First-principles data

At the r²SCAN+rVV10 level, monoclinic bismuth orthoborate (BiBO3) (space group Cc, no. 9) shows a density ρ of 7.04 g/cm3, a signed distance to the hull of all other phases (positive above) of 17 meV per atom and an E_coh per atom of 5.51 eV per atom. At the r²SCAN+U level, CrW2O6 (space group P42/mnm) shows a formation enthalpy of -2.17 eV per atom. According to r²SCAN+U, (H3O)V4O10 (space group Pc) has a density ρ of 2.78 g/cm3 and a signed distance to the hull of all other phases (positive above) of 44 meV per atom. According to r²SCAN+U+rVV10, monoclinic MnSbF8 (space group C2/c, no. 15) (remark: the magnetic order is undecided) has a maximum on-site magnetic moment of 3.15 μ_B, a magnetic polarization J of 0.00 T and an energy advantage of parallel spin alignment over the best alternative arrangement of 0.0 meV per magnetic atom. According to DFT-r2SCAN, hexagonal FeReN2 (space group P-6m2, no. 187) has a maximum on-site magnetic moment of 2.94 μ_B, a magnetic polarization J of 0.84 T and a spin polarization ratio at the Fermi energy (absolute value) of 55 %. According to r²SCAN+U, monoclinic sodium nickel oxide (NaNiO2) (space group P2_1/c, no. 14) has a current spin polarization P (maximized over direction) of 0.0 %, a largest altermagnetic band splitting of 0.00 eV, an average altermagnetic (AM) splitting of opposite-spin bands of 0.000 eV and an energy of the lowest non-altermagnetic order relative to the lowest altermagnetic order of -2.7 meV per magnetic atom. According to DFT-r2SCAN, tetragonal NaTlBi2 (space group P4/mmm, no. 123) has a V/N of 30.1 Å^3/atom. According to r²SCAN+U, NiMo2O7 (space group P63/mmc) has a V/N of 20.4 Å^3/atom. According to r²SCAN+rVV10, EuI2 (space group Pnma) has a V/N of 36.8 Å^3/atom. In experiments on EuI2 (Pnma), the volume is 41.82 Å³/atom (293 K, diffraction). At the r²SCAN+rVV10 level, orthorhombic chromium selenide bromide (CrSeBr) (space group Pmmn, no. 59) (remark: the magnetic order is undecided) shows a maximum on-site magnetic moment of 2.91 μ_B, a magnetic polarization J of 0.49 T and an energy advantage of parallel spin alignment over the best alternative arrangement of 0.0 meV per magnetic atom. According to r²SCANh, LuSBr (space group R-3m) has a V/N of 27.8 Å^3/atom. According to DFT-PBE, orthorhombic Nb5AuGaB (space group Fmmm, no. 69) has a density ρ of 9.44 g/cm3, a signed distance to the hull of all other phases (positive above) of 70 meV per atom, an E_coh per atom of 6.16 eV per atom and a D(E_F) of 0.67 per eV per atom.